Computed values

## CaCs2I4 (I4/mmm, no. 139), (100) slab, film thickness 15.1 Å
r2SCAN results
E_vac − E_CBM: 1.50 eV

## SnGeSe4, Bi substituting for Sn in a sheet, 1 in 4
r2SCAN results
remark: doubtful
substitution energy E_sub: 0.93 eV

## WRhPt14 (P4/mmm), neutral W-on-Pt antisite (site 2 of 5), 32-atom cell
HISS results
density of states N(E) averaged over approximately EF ± 0.4 eV: 0.735 states/eV per atom

## hexagonal LiO (P6_3/mmc, no. 194), Cu_{Li} defect (site 2 of 2), 1/16 substitution
HSE06 results
remark: doubtful: a hybrid seldom loses a moment, so this one has probably kept a false state from its start
theoretical largest energy gap near the Fermi level: 2.199 eV
theoretical energy gap between occupied and unoccupied states: 0.000 eV
total spin magnetic moment of the cell: 0.002 μ_B
maximum local spin moment: 0.118 μ_B
experimental value: undoped LiO (P63/mmc): optical gap 3.0 eV (powder, 295 K, UV/Vis diffuse reflectance)

## NbNiCuAl (F-43m), (110) surface, 8.5 Å film
HSE06 results
remark: doubtful: it includes the strain energy of another functional's geometry
surface energy γ: 1.94 J m-2

## NbMo2Pt2Si6 (Cm)
optB88-vdW results
remark: doubtful: it includes the strain energy of another functional's geometry
ΔEf: -0.25 eV per atom

## AuK2AsS4 (P2_1/m, no. 11), neutral S_{Au} defect, 32 atoms/cell
r2SCAN+D3(BJ)-ATM results
total spin magnetic moment of the cell: 1 μ_B
maximum local spin moment: 0.283 μ_B

## CmPt2 (Fd-3m), neutral Pt vacancy, 24-atom cell
v2-sregTM results
density of states N(E) averaged over approximately EF ± 0.4 eV: 0.544 states/eV per atom
DOS spin polarization near EF: 2.59 %
total spin magnetic moment of the cell: 56.22 μ_B
maximum local spin moment: 6.675 μ_B